HSE06@PBE gives rhombohedral zinc metasilicate (R-3c, No. 167) a calculated bandgap energy of 4.5 eV. DFT-PBEsol gives B2 TiOs (Pm-3m) a density ρ of 13.78 g/cm³, a mean nearest-neighbour distance of 2.651 Å, an a of 3.061 Å and a ⟨d<sub>NN</sub>⟩ (Ti site, 8-fold coordination) of 2.651 Å. As measured, it has a = 3.08 Å (diffraction). DFT-PBEsol predicts that trigonal ordered In<sub>0.75</sub>Al<sub>0.25</sub>N (P3m1, No. 156) has an average volume per atom of 14 A^3/atom. PET-MAD-S 1.6+D3(BJ) (machine-learned potential) predicts that zincblende zinc oxide (-3% biaxial strain in the (111) plane) has a strain energy of 16.69 meV/atom and an average in-plane normal stress (+ tensile, − compressive) of -7.554 GPa. GW (G₀W₀@PBE) gives ferroselite (iron diselenide) (+2.4% biaxial strain in the (100) plane, other dimensions held) a calculated bandgap energy of 0.6 eV. Experimentally, unstrained FeSe2 (Pnnm) has a band gap of 0.9 eV. DFT-PBEsol predicts that ZrVC (R3m) has a softest optical mode frequency at q = 0 (negative if unstable) of 223.2 cm⁻¹, an ab-plane electron-phonon resistivity at 300 K of 30.46 micro-ohm cm, a ρ<sub>c</sub> (phonon-limited, 300 K) of 29.47 micro-ohm cm, an electron-phonon coupling constant λ of 0.501 and an average distance an electron travels between collisions at 300 K of 3.311 nm. DFT (LDA) predicts that tetragonal GaAl<sub>2</sub>P<sub>3</sub> (I-4m2, No. 119) (+1.6% uniaxial strain along [001]) has a hole effective mass (harmonic mean over directions) of 0.299 m₀, a strain energy of 1.445 meV/atom and an applied uniaxial stress (σ > 0 for tension) of 1.471 GPa. DFT-PBEsol gives tetragonal rubidium superoxide (I4/mmm, No. 139) a DOS near E<sub>F</sub> (about ±0.2 eV) of 1.840 states/eV per atom, a Fermi-surface average of v<sub>F</sub> of 1.084 10⁵ m/s, a polycrystalline shear modulus in the Voigt-Reuss-Hill approximation of 7.50 GPa, an E<sub>Hill</sub> of 20.51 GPa, a single-crystal elastic constant C11 of 37.83 GPa and a single-crystal elastic constant C12 of 28.64 GPa. DFT (LDA) gives Li3Sb (Fm-3m) an average volume per atom of 16 A^3/atom. When it is measured, the volume is 17.64 Å³/atom (diffraction). MACE-MPA-0 (machine-learned potential) gives cubic SrPt<sub>2</sub> (Fd-3m, No. 227) an average volume per atom of 20 A^3/atom. DFT (LDA) predicts that chalcopyrite CuGaTe2 (I-42d) has a hole effective mass (harmonic mean over directions) of 0.105 m₀. When CuGaTe2 (I-42d) is measured, the hole mass is 0.65 m_e (powder, doped, 300 K, density-of-states mass from measured Seebeck and Hall data). DFT (LDA) gives fluorite-type strontium chloride (Fm-3m, No. 225) a calculated lowest direct bandgap of 5.103 eV. Experiment gives it a band gap of 7.5 eV. DFT (LDA) gives In2AlPAs2 (I-4m2) a hole effective mass (harmonic mean over directions) of 0.084 m₀. SCC-DFTB (tight binding) gives Ag (Im-3m) a DOS near E<sub>F</sub> (about ±0.2 eV) of 0.350 states/eV per atom, a Fermi-surface average of v<sub>F</sub> of 11.50 10⁵ m/s and a total energy with respect to the face-centered cubic phase of 13.22 meV/atom. DFT-PBEsol gives WC-type niobium nitride (-1% uniaxial strain along [11-20]) an average volume per atom of 11 A^3/atom. When unstrained NbN (P-6m2) is measured, the volume is 10.44 Å³/atom (diffraction). DFT-PBEsol predicts that rhombohedral ordered Al<sub>0.5</sub>In<sub>0.5</sub>N (R-3m, No. 166) has a formation energy per atom of -0.5 eV atom⁻¹.